Computed values

Calculations on Pd3Ag5 (space group Cmmm) with r²SCAN+rVV10 yield a density of 11.14 g/cm³, an energy above competing phases of 5 meV/atom, a cohesive energy of 3.72 eV/atom and a states at Fermi level of 0.28 per eV per atom.

Calculations on Y3Pd4 (space group R-3) with anisotropic Eliashberg theory in r²SCAN yield a superconducting temperature by anisotropic Eliashberg theory in r2SCAN of 0.0 K.

With DD-r²SCANH with spin-orbit coupling, we obtain for 10H-ZnS (space group P63mc) an excess of the least direct gap over the band gap by DD-r2SCANH of 0.00 eV.

With r2SCAN meta-GGA, we obtain for Li2ThPt2 (space group R-3m) a theoretical band gap of 0.00 eV.

Calculations on Co3Ni (space group P63/mmc) with r2SCAN meta-GGA yield a volume of 10.6 Å³ per atom.

Calculations on Nb2Cu (space group P4/nmm) with r2SCAN meta-GGA yield a phonon-limited resistivity at 300 K along the best direction of 23.08 μΩ cm.

With r2SCAN meta-GGA, we obtain for K2Ba2O3 (space group C2/m) a lattice thermal conductivity in its best direction at 300 K by the Boltzmann equation in r2SCAN of 2.59 W/(m K).

Calculations on the CuHgInTe3(010) surface (space group Cm) with r2SCAN meta-GGA yield a surface energy of 0.27 J/m².

With r2SCAN meta-GGA, we obtain for Li11TiP5 (space group Cm) (remark: without LO-TO splitting) a highest zone-center phonon of 515 cm⁻¹.

With HSE06 hybrid DFT, we obtain for Nd2MgSnO6 (space group P21/c) a density of 6.95 g/cm³ and an energy above competing phases of 8 meV/atom.

With r2SCAN meta-GGA, we obtain for V3WAl2C2 (space group P3m1) a phonon-limited resistivity at 300 K of 20.1 μΩ cm.

Calculations on CsAs3O8 (space group P-3) with r2SCAN meta-GGA yield a lattice thermal conductivity along a at 300 K by the Boltzmann equation in r2SCAN of 3.16 W/(m K), a lattice thermal conductivity along b at 300 K by the Boltzmann equation in r2SCAN of 3.16 W/(m K), a lattice thermal conductivity along c at 300 K by the Boltzmann equation in r2SCAN of 1.05 W/(m K), a free path beyond which half of the heat is carried at 300 K by the Boltzmann equation in r2SCAN of 7.3 nm, a mean lattice thermal conductivity with one isotope of each element at 300 K by the Boltzmann equation in r2SCAN of 2.46 W/(m K) and a share of the heat-carrying phonons' scattering that is by four-phonon collisions at 300 K by the Boltzmann equation in r2SCAN of 13.0 %.

With HSE06+D3, we obtain for sodium cyanate (space group R3m) a formation energy of -1.00 eV per atom. In experiments on it, the formation enthalpy is -405 kJ/mol (298.15 K, critically evaluated thermochemical data).

Calculations on AgCdAlTe3 (space group Cm) with r²SCAN+rVV10 yield a density of 5.50 g/cm³, an energy above competing phases of 20 meV/atom and a cohesive energy of 3.04 eV/atom.

Calculations on ordered Mg0.75Cd0.25Se (space group P-43m) with G0W0 from r²SCAN (with r²SCAN's spin-orbit coupling added) yield a theoretical least direct gap by G0W0 with spin-orbit coupling of 3.62 eV and a theoretical excess of the least direct gap over the band gap by G0W0 with spin-orbit coupling of 0.00 eV.

Calculations on wurtzite aluminum nitride (space group P63mc) with r²SCAN, averaged at 300 K, over all directions yield a mean hole mass of 1.02 mₑ.

Calculations on Cu3Co3Te2O12 (space group R-3) with r²SCAN+U yield a shear modulus of 70 GPa and a Young's modulus of 183 GPa.

With r²SCAN+U, we obtain for MnCrF5 (space group C2/c) a largest atomic moment of 4.15 μB, a magnetisation of 0.00 T and a lead of parallel spins over the best other order of -5 meV per magnetic atom.

With r²SCAN+rVV10, we obtain for the In5Bi2Te(110) surface (space group I4/mcm) a work function of 4.03 eV.

Calculations on Heusler Rh2MnSn (space group Fm-3m) with r²SCAN, for the best-conducting or the mean polarisation (remark: above a zero of ε1 at 1.25 eV that is too damped to count) yield an energy of the lowest plasmon for the best-conducting or the mean polarisation of 6.14 eV.

Calculations on ZrTa2N (space group P4/nmm) with r²SCAN+rVV10 yield a bulk modulus of 220 GPa.

With r2SCAN meta-GGA, we obtain for Zn2SeS (space group P-4m2) a theoretical Kane energy of the transition across the least direct gap of 7.11 eV.

With r²SCAN+U, we obtain for CaMn2F6 (space group P42/mnm) a magnetic moment of 0.00 μB per atom.

With r2SCAN meta-GGA, we obtain for the Sc2RuIn(100) surface (space group Fm-3m) a surface energy of 1.24 J/m².

With G0W0 from r²SCAN, we obtain for Hf8C3N4 (space group C2/m) a lifetime of electrons at 2 eV by G0W0 of 8.5 fs, an inelastic mean free path of electrons at 2 eV by G0W0 of 4.9 nm, an inelastic mean free path of electrons at 5 eV by G0W0 of 0.9 nm, a lifetime of holes at 2 eV by G0W0 of 11.3 fs and an inelastic mean free path of holes at 2 eV by G0W0 of 2.8 nm.

Calculations on Ti4ZnGa5 (space group P4/m) with r2SCAN meta-GGA yield a shear modulus of 81 GPa and a Young's modulus of 199 GPa.

Calculations on the ordered K0.625Li0.375TiO5As(101) surface (space group P1) with r2SCAN meta-GGA (remark: may be polar) yield a surface energy of 0.95 J/m².

With r2SCAN meta-GGA, we obtain for strontium disilicide (space group P-3m1) a density of 3.40 g/cm³, an energy above competing phases of 5 meV/atom, a cohesive energy of 4.13 eV/atom and a states at Fermi level of 0.17 per eV per atom. As measured, SrSi2 (cubic, P4332) has a density of 3.35 g/cm³.

Calculations on lead bismuth oxybromide (space group I4mm) with AMSET (on r²SCAN's bands) yield a mobility of electrons in the photodiode of 6.8 cm²/(V s) and a mobility of holes in the photodiode of 3.4 cm²/(V s).

With Boltzmann equation in r²SCAN+U, we obtain for LiCr(CO3)2 (space group R-3) a share of the lattice thermal conductivity that is tunnelling between modes at 300 K by the Boltzmann equation in r2SCAN+U of 2.90 % and a mean width of the phonons, as a share of their frequency, at 300 K by the Boltzmann equation in r2SCAN+U of 2.30 %.

Calculations on ordered YMg0.75Zn0.25 (space group Im-3m) with r2SCAN meta-GGA yield a formation energy of -0.15 eV per atom.

With r²SCAN+rVV10, we obtain for Ba4Bi2O (space group I4mm) a density of 6.29 g/cm³, an energy above competing phases of -60 meV/atom and a cohesive energy of 4.14 eV/atom.